Computed values

crystal & symmetry & case & experiment & functional & remark & result \\
\hline
SnWSe$_{4}$ & P2/m, monoclinic & pressure: 2 GPa & - & rev-vdW-DF2 & - & cell volume per atom 23 Å^3/atom \\
SnReS$_{3}$Se & P3m1, trigonal & - & - & rVV10 & - & total density of states (TDOS) at E$_{F}$ 0.396 states/eV per atom; spin polarisation near the Fermi level 74.45 %; maximum local spin moment 0.645 μB \\
YLuTa2O8 & P2 & +2.4% biaxial strain in the (010) plane, other dimensions held & - & MACE-MPA-0+D3(BJ) (machine-learned potential) & - & E(ε) − E(0) 17.43 meV per atom; average in-plane normal stress (+ tensile, − compressive) 9.095 GPa \\
CsAgF$_{2}$ & P4/mmm, tetragonal & - & - & GGA-PBE & - & cell volume per atom 22 Å^3/atom \\
InGaP$_{2}$ & Cm, monoclinic & pressure: 2 GPa & - & PET-OMAD-S (machine-learned potential) & - & cell volume per atom 22 Å^3/atom \\
aluminum sulfide (Al$_{2}$S$_{3}$) & R$\bar{3}$c, rhombohedral & - & - & GGA-PBE & without LO-TO splitting & highest-frequency Γ mode without LO–TO splitting 394 1/cm \\
BaNi$_{2}$As$_{2}$ & C2/m, monoclinic & (001) plane strained biaxially by +1.6% & unstrained BaNi2As2 (C2/m): band gap = 0 eV (a metal, no gap) & PBE+SOC & - & calculated band-gap energy 0.0 eV \\
Ti$_{3}$CN$_{2}$ & P2$_{1}$/m, monoclinic & (001) plane strained biaxially by -1% & - & GFN1-xTB (tight binding) & - & E(ε) − E(0) 2.345 meV per atom; average in-plane normal stress (+ tensile, − compressive) -4.534 GPa \\
ZrTa$_{2}$W$_{2}$Cr & C2/m, monoclinic & - & - & r²SCAN & - & E$_{form}$ 0.2 eV atom⁻¹ \\
Mo$_{3}$VS$_{2}$Te$_{6}$ & Pmm2, orthorhombic & (010) plane strained biaxially by -3% & - & DFT-LDA & - & E(ε) − E(0) 21.88 meV per atom; average in-plane normal stress (+ tensile, − compressive) -5.153 GPa \\
MoP & P-6m2 & - & volume = 14.35 Å³/atom (diffraction) & r²SCAN & - & cell volume per atom 14 Å^3/atom \\
Mg14SnSb & Amm2 & +2.4% biaxial strain in the (001) plane & - & PET-MAD-S 1.6 (machine-learned potential) & - & cell volume per atom 23 Å^3/atom \\